{"compound": "Nb₃CN₂", "space_group": "No. 38", "method": "LAK", "density of states within about 0.2 eV of the Fermi energy [states/eV per atom]": 0.219}
{"compound": "indium aluminum sulfide (InAlS₃)", "space_group": "No. 161", "system": "-3% strain applied along the [0001] axis", "method": "r2SCAN", "atomic volume [Å³/atom]": 19}
{"compound": "bcc lithium", "method": "PET-OMAD-S (machine-learned potential)", "atomic volume [Å³/atom]": 20, "experiment": "volume = 21.61 Å³/atom (293 K, diffraction)"}
{"compound": "InS (indium monosulfide)", "space_group": "No. 58", "system": "+0.5% isotropic strain within the (100) plane", "method": "r2SCAN", "static dielectric constant": 14}
{"compound": "BaSrInAsO₆", "space_group": "No. 216", "method": "MACE-MPA-0 (machine-learned potential)", "atomic volume [Å³/atom]": 13}
{"compound": "LaB2C2", "space_group": "I4/mcm", "method": "rev-vdW-DF2", "density of states within about 0.2 eV of the Fermi energy [states/eV per atom]": 0.166}
{"compound": "LiIn5", "space_group": "P4/mmm", "method": "MS-B86bl", "density of states within about 0.2 eV of the Fermi energy [states/eV per atom]": 0.452}
{"compound": "strontium bismuth oxide (SrBi₂O₆)", "space_group": "No. 162", "method": "PBEsol", "calculated Eg [eV]": 1.3, "experiment": "band gap = 1.93 eV (PbSb2O6 type)"}
{"compound": "strontium calcium zinc chloride (SrCaZn₂Cl₈)", "space_group": "No. 82", "method": "HSE06", "highest phonon frequency at q = 0 for the cell used in the calculation [1/cm]": 281.1, "SrZnCl₄–CaZnCl₄ mixing energy (I41/a endmembers as reference) [meV per atom]": 2.681}
{"compound": "HgTe", "space_group": "F-43m", "system": "+3% uniaxial strain along [111]", "method": "r2SCAN", "atomic volume [Å³/atom]": 36, "experiment": "unstrained HgTe (F-43m): volume = 33.70 Å³/atom (diffraction)"}
{"compound": "La-Ti-Ga compound LaTi₂Ga₂", "space_group": "No. 139", "method": "HSE06", "remark": "doubtful", "lowest optical phonon frequency at Γ (imaginary shown as negative) [1/cm]": 105.7}
{"compound": "zinc nickel silicide (Zn₂Ni₃Si)", "space_group": "No. 166", "method": "r2SCAN", "remark": "without LO-TO splitting", "highest Γ-point phonon frequency [1/cm]": 510}
{"compound": "Ti-In compound TiIn₃", "space_group": "No. 139", "method": "PBEsol", "atomic volume [Å³/atom]": 21}
{"compound": "Sb₂SO₆", "space_group": "No. 15", "method": "LDA", "remark": "doubtful: it relaxed to a cell whose proportions differ from the given one's by over 8%", "ΔHf [eV per atom]": -1.5}
{"compound": "lutetium palladium germanide (LuPd₂Ge₂)", "space_group": "No. 139", "method": "MS2", "calculated Eg [eV]": 0.0}
{"compound": "Pt-Al compound PtAl", "space_group": "No. 129", "method": "r²SCAN+SOC", "ΔHf [eV per atom]": -1.0, "experiment": "PtAl (P213): formation enthalpy = -47.95 kcal/mol (298 K)"}